DFT results

DFT-r2SCAN gives intermetallic Ir₂CoAl₄ (space group R3̄m, No. 166) a mean atomic volume of 14.3 Å3/atom. DFT-r2SCAN gives monoclinic nickel tungstate (+1.5% biaxial strain in the (010) plane) (remark: not the ground state) a mean atomic volume of 10.8 Å3/atom. When unstrained NiWO4 (P2/c) is measured, the volume is 10.65 Å³/atom (diffraction). DFT (LDA) predicts that magnesium zinc telluride (MgZn₃Te₄) (space group P4̄3m, No. 215) has a mean atomic volume of 29.2 Å3/atom. PBEsol0+SOC predicts that Al₄GeHfO₁₀ (space group Amm2, No. 38) (at 5 GPa) has a mean atomic volume of 10.0 Å3/atom. DFT (LDA) predicts that rock-salt CaO (space group Fm-3m) (+1.6% uniaxial strain along [110]) has a mean atomic volume of 13.2 Å3/atom. In experiments on unstrained CaO (Fm-3m), the volume is 13.91 Å³/atom (diffraction). DFT-r2SCAN predicts that ScMgNO (space group P4/mmm, No. 123) has a mean atomic volume of 10.6 Å3/atom. DFT-PBEsol predicts that AuAg4Sn (space group C2/m) has a mean atomic volume of 17.7 Å3/atom. GFN1-xTB (tight binding) predicts that wurtzite indium phosphide (-0.75% uniaxial strain along [1-100]) has a mean atomic volume of 26.6 Å3/atom. When unstrained InP (F-43m) is measured, the volume is 25.27 Å³/atom (diffraction). DFT-r2SCAN gives Ga5N2PSbAs (space group Cm) a mean atomic volume of 18.0 Å3/atom. vdW-DF3-opt2 gives Zr₃GeO₈ (space group I4̄2m, No. 121) a mean atomic volume of 11.0 Å3/atom. As measured, Zr3GeO8 (I-42m) has a volume of 10.91 Å³/atom (diffraction). DFT (LDA) gives AlB₃N₄ (space group P4̄m2, No. 115) (+1.2% biaxial strain in the (001) plane) a mean atomic volume of 6.9 Å3/atom. HSE03 predicts that intermetallic IrPt₃Rh₄ (space group R3̄m, No. 166) (at 1.5 GPa) has a mean atomic volume of 14.1 Å3/atom. DFT-r2SCAN gives intermetallic Li₃Zn (space group I4/mmm, No. 139) a mean atomic volume of 16.4 Å3/atom. TM gives GaAl₄As₂Bi₃ (space group I4̄m2, No. 119) a mean atomic volume of 27.7 Å3/atom. DFT-PBEsol gives ZrSi₅C₄Ge₂ (space group P3m1, No. 156) a mean atomic volume of 14.0 Å3/atom. DFT-HSE06 predicts that InGa3PSb3 (space group Pmm2) has a mean atomic volume of 28.0 Å3/atom. PET-OMat-S (machine-learned potential) predicts that SnAg₂MgSSe₃ (space group Cm, No. 8) has a mean atomic volume of 27.2 Å3/atom. DFT-r2SCAN gives cesium silver chloride (Cs₂AgCl₇) (space group I4/mmm, No. 139) (+1.6% uniaxial strain along [001]) a mean atomic volume of 31.6 Å3/atom. MACE-MPA-0 (machine-learned potential) gives scandium aluminum nitride (ScAlN₂) (space group C2/m, No. 12) a mean atomic volume of 10.1 Å3/atom. DFT-r2SCAN predicts that MgCa₂N₆C₆O₆ (space group R3̄, No. 148) has a mean atomic volume of 10.0 Å3/atom. r2SCAN+D3(BJ) predicts that Ba3Lu4O9 (space group R32) has a mean atomic volume of 16.0 Å3/atom. Experiment gives Ba3Lu4O9 (R3) a volume of 16.24 Å³/atom (diffraction). PET-OMat-S (machine-learned potential) predicts that lutetium nitride (Lu₂N) (space group R3̄m, No. 166) has a mean atomic volume of 19.0 Å3/atom. DFT-HSE06 predicts that intermetallic Ni₂Al₃ (space group I4/mmm, No. 139) has a mean atomic volume of 12.5 Å3/atom. r2SCAN+D3(BJ) predicts that cinnabar (HgS) (space group P3221) (+0.8% biaxial strain in the (11-20) plane) has a mean atomic volume of 24.3 Å3/atom. Measurements on unstrained HgS (P3221) find a volume of 23.55 Å³/atom (diffraction). r2SCAN+SOC predicts that strontium gold indium germanide (SrAuIn₂Ge) (space group I4mm, No. 107) has a mean atomic volume of 24.5 Å3/atom. DFT-HSE06 gives strontium magnesium titanium oxide (SrMg₂Ti₂O₇) (space group Imm2, No. 44) a mean atomic volume of 11.1 Å3/atom. DFT-PBEsol predicts that intermetallic Ti₂MoPt (space group P4/mmm, No. 123) has a mean atomic volume of 15.2 Å3/atom. MACE-MPA-0 (machine-learned potential) gives tantalum niobium cobalt silicide (TaNbCo₂Si₂) (space group P4̄m2, No. 115) (-1.5% biaxial strain in the (001) plane) a mean atomic volume of 15.0 Å3/atom. DFT (LDA) predicts that scandium indium aluminum nitride (Sc₃In₂AlN₆) (space group P3̄m1, No. 164) has a mean atomic volume of 10.9 Å3/atom. DFT-r2SCAN predicts that intermetallic Ti₄In₃ (space group P6/mmm, No. 191) has a mean atomic volume of 19.0 Å3/atom. HSEsol predicts that indium(I) selenide (In₂Se) (space group P3̄m1, No. 164) (-1.5% biaxial strain in the (11-20) plane) has a mean atomic volume of 26.0 Å3/atom. DFT (LDA) predicts that magnesium silver titanium selenide (MgAg₂TiSe₄) (space group I4̄, No. 82) has a mean atomic volume of 24.7 Å3/atom.